Simulation summary

Fe8Co2Si [C2/m], (401) surface
functional: r²SCAN
electron work function: 4.59 eV

Pb8Ti7ReO24 [Pm-3m]
functional: HSE06
largest atomic magnetic moment: 1.33 μ_B
magnetisation μ0M: 0.00 T

AuSbS [Pnma], (010) surface
functional: r²SCAN
electron work function: 4.68 eV

Tm2BaTe4 [#62]
functional: r²SCAN
volume per atom: 34.9 Å³ per atom
observed: volume = 34.16 Å³/atom (diffraction)

alpha-Si3N4 [P31c], Zn on Si's site
functional: the study of a defect (r2SCAN, along one configuration coordinate)
defect luminescence FWHM at room temperature: 0.66 eV
total Huang-Rhys (HR) factor of the defect centre: 8.1

CuC2H4SI [P-1]
functional: r2SCAN+rVV10
volume per atom: 13.8 Å³ per atom

La4Ge2Bi [I-42d]
functional: r2SCAN+rVV10
bulk modulus B: 51 GPa

Hf2ScSb(010) surface [#63]
functional: BEEF-vdW, on RPBE's structures
energy of adsorption Ead of oxygen at the BEEF-vdW level: -1.75 eV